| crystal | space group | case | functional | remark | highest Γ-point phonon frequency [cm^-1] | lab value |
|---|---|---|---|---|---|---|
| HgCuAgSiTe₄ | #82 | - | PET-OMat-S (machine-learned potential) | without LO-TO splitting | 326 | - |
| alpha-silver aluminate | - | - | LDA | without LO-TO splitting | 718 | highest zone-centre phonon = 711 cm⁻¹ (3-layer polytype, powder, Raman) |
| A15 PtTi₃ | - | +2% (111) biaxial strain, out-of-plane dimension fixed | PET-OMAD-S (machine-learned potential) | without LO-TO splitting | 301 | - |
| SnInNb | #63 | lattice fixed to that of ZrInSn | PBEsol | without LO-TO splitting | 181 | - |
| PdSrH₄ | #71 | - | r2SCAN | without LO-TO splitting | 1962 | - |
| FePt | P4/mmm | on the lattice of TaPt | r2SCAN | without LO-TO splitting | 141 | - |
| CuKCl₂ | #122 | biaxial ε∥ = -1.5%, (001) plane | PBEsol | without LO-TO splitting | 278 | - |
| Bi₄S₃ | #166 | lattice fixed to that of Bi₄Se₃ | r2SCAN+D3(BJ) | without LO-TO splitting | 235 | - |
| tin telluride (SnTe) | #62 | at a pressure of 4 GPa | r2SCAN+rVV10 | without LO-TO splitting | 147 | - |
| ZnHg₂Mg₂S₅ | #160 | biaxial ε∥ = -0.75%, (112̄0) plane | MACE-MPA-0 (machine-learned potential) | without LO-TO splitting | 359 | - |
| B2Al4P3As3 | P3m1 | - | PET-OMAD-S (machine-learned potential) | without LO-TO splitting | 620 | - |
| NaLiBe2Sb2 | P-3m1 | - | PET-OMat-S (machine-learned potential) | without LO-TO splitting | 454 | - |
| In₂ScGaN₄ | #8 | biaxial ε∥ = +1%, (100) plane | r2SCAN | without LO-TO splitting | 608 | - |
| Nb₂LiKO₆ | #160 | - | PBEsol | without LO-TO splitting | 913 | - |
| Na2CuNbS4 | I-42m | - | PET-OMat-S (machine-learned potential) | without LO-TO splitting | 404 | - |
| Y2SiMoO8 | I-4 | - | SevenNet-0+D3(BJ) (machine-learned potential) | without LO-TO splitting | 877 | - |
| NiPt₂Fe | #123 | uniaxial [001] strain of -2.25% | r2SCAN | without LO-TO splitting | 237 | - |
| Ti2AuB2 | Cmmm | - | r2SCAN | without LO-TO splitting | 837 | - |
| InAgZr₆ | #200 | - | HSE06 | without LO-TO splitting | 251 | - |
| MoTaHf₂S₄Se₄ | #12 | - | rVV10 | not the ground state; without LO-TO splitting | 310 | - |
| OsOBr₂ | #71 | - | rVV10 | without LO-TO splitting | 797 | - |
| Bi₂CeLi₃ | #164 | biaxial ε∥ = -0.75%, (101̄0) plane | PET-OMat-S (machine-learned potential) | without LO-TO splitting | 350 | - |
| ScLuAs₂O₈ | #119 | - | r2SCAN | without LO-TO splitting | 915 | - |
| molybdenum triselenide (MoSe₃) | #74 | - | r2SCAN | without LO-TO splitting | 275 | - |
| Rb4ClBr3 | Pm-3m | -1.2% uniaxial strain along [110] | PBEsol | without LO-TO splitting | 98 | - |
| PbSnS2 | R-3m | - | PBEsol | without LO-TO splitting | 227 | - |
| Sn₃Pb₃SeS₅ | #8 | - | HSE06 | without LO-TO splitting | 240 | - |
| Al₃GaN₄ | #12 | at a pressure of 12 GPa | r2SCAN | without LO-TO splitting | 791 | - |
| KNa2Au3BiSb | R3m | - | PBEsol | without LO-TO splitting | 189 | - |
| Cu2SnCl6 | R3 | +3% biaxial strain in the (0001) plane, other dimensions held | HSE06+D3(BJ) | without LO-TO splitting | 298 | - |
| boron nitride (BN) | #42 | - | LDA | without LO-TO splitting | 1419 | BN (hexagonal, AA' stacking, P63/mmc): highest zone-centre phonon = 1366 cm⁻¹ (Raman spectroscopy) |
| Pt₂Co | #71 | lattice fixed to that of RhPt₂ | HSE06 | without LO-TO splitting | 205 | - |